Computed values

DFT-r2SCAN run on Sn3Si5 in R3m finished: formation energy = 0.1 eV atom⁻¹
DFT-r2SCAN run on HfTi3O8 in C2/m (remark: doubtful: it includes the strain energy of another functional's geometry) finished: formation energy = -3.5 eV atom⁻¹
DFT (LDA) run on AlB3N3As in Pmm2 (remark: doubtful: it includes the strain energy of another functional's geometry) finished: formation energy = -0.4 eV atom⁻¹
MACE-MPA-0 (machine-learned potential) run on CaSn2ZnO4 in I4mm (remark: doubtful: it includes the strain energy of another functional's geometry) finished: formation energy = -1.7 eV atom⁻¹
rev-vdW-DF2 run on Ti2Si3C3Sn2 in R3m finished: formation energy = 0.3 eV atom⁻¹
RPBE run on Heusler TiRu2Al in Fm-3m finished: formation energy = -0.7 eV atom⁻¹
DFT (LDA) run on Y2Sc2GaN5 in C2/m (remark: doubtful: it includes the strain energy of another functional's geometry) finished: formation energy = -1.7 eV atom⁻¹
rev-vdW-DF2 run on Zr2SSe3 in P3m1 finished: formation energy = -1.5 eV atom⁻¹
DFT-r2SCAN run on GaAl3O6 in Cm (remark: doubtful: it includes the strain energy of another functional's geometry) finished: formation energy = -2.8 eV atom⁻¹
DFT-PBEsol run on Ru3Co2Ga5 in R-3m (remark: doubtful: it includes the strain energy of another functional's geometry) finished: formation energy = -0.3 eV atom⁻¹
DFT-PBE run on Hf2GeSiTe8 in Pmmm finished: formation energy = -0.2 eV atom⁻¹
SevenNet-l3i5 (machine-learned potential) run on Sr2PbNbO6 in Fm-3m finished: formation energy = -2.2 eV atom⁻¹
DFT-PBEsol run on InTaC2 in P63mc finished: formation energy = 0.5 eV atom⁻¹
rev-vdW-DF2 run on TaSnSe4 in P2/m finished: formation energy = -0.5 eV atom⁻¹
DFT (LDA) run on Ga2SbB3As6 in P3m1 finished: formation energy = 0.2 eV atom⁻¹
LAK run on TiW2MoS8 in Pmm2 (remark: doubtful: it includes the strain energy of another functional's geometry) finished: formation energy = -0.9 eV atom⁻¹
PET-MAD-S 1.6 (machine-learned potential) run on In2GaN3 in P3m1 finished: formation energy = -0.2 eV atom⁻¹
SevenNet-l3i5 (machine-learned potential) run on MgCd3O4 in Cm finished: formation energy = -1.4 eV atom⁻¹
SCAN run on CaSnZr2Se6 in P4/mmm (remark: doubtful: it includes the strain energy of another functional's geometry) finished: formation energy = -1.0 eV atom⁻¹
MACE-MPA-0 (machine-learned potential) run on SbB2N3 in Cm finished: formation energy = -0.5 eV atom⁻¹
DFT (LDA) run on Ba3Si2 in P4_32_12 finished: formation energy = -0.4 eV atom⁻¹
PET-MAD-S 1.6 (machine-learned potential) run on GeSiCSn in P3m1 finished: formation energy = 0.4 eV atom⁻¹
DFT-PBEsol run on Ba3WSe6 in Fm-3m finished: formation energy = -1.1 eV atom⁻¹
PBE+D3(BJ) run on B1 LuS finished: formation energy = -2.1 eV atom⁻¹; vs experiment: formation enthalpy -416.6 kJ/mol, or -2.159 eV/atom (powder, 298 K, Knudsen effusion mass spectrometry with Gibbs-Duhem integration)
MACE-MPA-0+D3(BJ) (machine-learned potential) run on elpasolite Cs2LiLaI6 finished: formation energy = -1.8 eV atom⁻¹
DFT-r2SCAN run on BaPbRu2O6 in I-42m (remark: doubtful: it includes the strain energy of another functional's geometry) finished: formation energy = -1.6 eV atom⁻¹
DFT-PBE run on LaNbSe6, isolated sheet finished: formation energy = -0.8 eV atom⁻¹
PET-OMAD-S+D3(BJ) (machine-learned potential) run on InAlN2 in Pmc2_1 finished: formation energy = -0.8 eV atom⁻¹
DFT-PBEsol run on CuPt-ordered GaAlAs2 in R3m finished: formation energy = -0.2 eV atom⁻¹
DFT-r2SCAN run on double perovskite Ba2NiWO6 (remark: doubtful: it includes the strain energy of another functional's geometry) finished: formation energy = -2.6 eV atom⁻¹
DFT-r2SCAN run on LiAlBiNbO6 in Pm (remark: doubtful: it includes the strain energy of another functional's geometry) finished: formation energy = -2.5 eV atom⁻¹
SevenNet-0+D3(BJ) (machine-learned potential) run on HfZrGeTiO8 in I-4 finished: formation energy = -3.0 eV atom⁻¹